* CdZnO2 [R3m]: mBJ theoretical direct gap E_g,dir 1.676 eV
* Re3Ga [Cmcm], at a pressure of 6 GPa: DFT (r2SCAN) DOS within ~0.2 eV of E_F 0.537 states/eV per atom
* WMo3S8 [Pmm2]: GW (G0W0 from PBE) theoretical band gap 1.35 eV
* In2Ga3As5 [Imm2], biaxial ε_∥ = -0.8%, (001) plane: DFT (PBE) strain energy E_s 1.010 meV/atom, direction-averaged in-plane stress σ_ip (positive for tension) -0.725 GPa
* Mg2Zn3O5 [R3m], biaxial ε_∥ = +1.6%, (0001) plane: PET-OMat-S (machine-learned potential) strain energy E_s 4.606 meV/atom, direction-averaged in-plane stress σ_ip (positive for tension) 3.689 GPa
* Nb3Mo3PtAl [Pmm2], biaxial ε_∥ = -1.5%, (100) plane: DFT (PBE) theoretical band gap 0.00 eV
* Ga2GeSiO7 [Cm]: MACE-MPA-0+D3(BJ) (machine-learned potential) E_form -2.23 eV per atom
* antifluorite Na2S: DFT (LDA) cell volume per atom 21.8 Å³/atom [experiment: volume 23.39 Å³/atom (diffraction)]
* CoNiAl2 [Fm-3m]: DFT (PBE) bulk modulus B_0 162 GPa
* lonsdaleite Si: DFT (r2SCAN) total energy with respect to the R-3 structure -185.3 meV/atom
* CuInSe2 [P3m1], biaxial ε_∥ = +2%, (0001) plane: PBEsol+SOC theoretical band gap 0.00 eV [experiment: unstrained CuInSe2 (chalcopyrite, I-42d): band gap 1.02 eV (approximate)]
* InAlO3 [R3c]: MACE-MPA-0 (machine-learned potential) G_H 91.25 GPa, polycrystalline Young's modulus (Hill) 231.6 GPa, single-crystal elastic constant C11 344.3 GPa, single-crystal elastic constant C12 148.2 GPa, single-crystal elastic constant C13 84.70 GPa, single-crystal elastic constant C33 231.5 GPa
* NbWS4 [P-6m2]: DFT (PBE) DOS within ~0.2 eV of E_F 0.430 states/eV per atom
* TiSiO4 [P2], uniaxial [001] strain of +1.5%: SevenNet-l3i5 (machine-learned potential) (remark: without LO-TO splitting) highest-frequency Γ mode without LO–TO splitting 1097 cm⁻¹
* SiC [P-6m2]: optB86b-vdW E_form 1.03 eV per atom [experiment: SiC (β, F-43m): formation enthalpy -65 kJ/mol, or -0.337 eV/atom (298.15 K)]
* MnPtAs [F-43m], alternating spin-up and spin-down (111) planes: DFT (PBEsol) mass per unit volume 10.31 g cm⁻³, average distance from each atom to its closest neighbor 2.564 angstrom
* Co4HfZrSi4 [C2/m], biaxial ε_∥ = +1.5%, (100) plane: PET-OMAD-S (machine-learned potential) strain energy E_s 5.933 meV/atom, direction-averaged in-plane stress σ_ip (positive for tension) 4.705 GPa
* CoNi3Si8 [C2/m], biaxial ε_∥ = +1%, (100) plane: DFT (PBEsol) longest Ni–X distance (X = first-shell neighbor) 2.351 angstrom, relative change in the (100) interplanar spacing -0.590 %
* RhAl2 [Fm-3m], same cell size and shape as PtAl2: MS2 DOS within ~0.2 eV of E_F 0.489 states/eV per atom, mean magnitude of the group velocity on the Fermi surface 7.997 10⁵ m/s
* Co2HfSi2 [I4/mmm]: DFT (PBE) DOS within ~0.2 eV of E_F 0.527 states/eV per atom, directionally averaged bare plasma frequency 4.381 eV, Drude ħω_p (ab-plane component) 3.645 eV, ħω_p,c 5.570 eV, orientation-averaged ρλ product 12.39 10⁻¹⁶ Ω m², resistivity–mean free path product in the basal plane 16.49 10⁻¹⁶ Ω m²
* Ta5VC6 [C2/m]: PET-OMat-S (machine-learned potential) E_form -0.60 eV per atom
* ZrTiO4 [Cmmm], +0.5% biaxial strain in the (001) plane: DFT (LDA) harmonic mean of the directional hole effective masses 1.964 m₀
* InAl4N5 [R-3m]: DFT (PBEsol) bulk modulus B_0 242 GPa
* tetragonal SiS2: DFT (PBE) theoretical direct gap E_g,dir 3.308 eV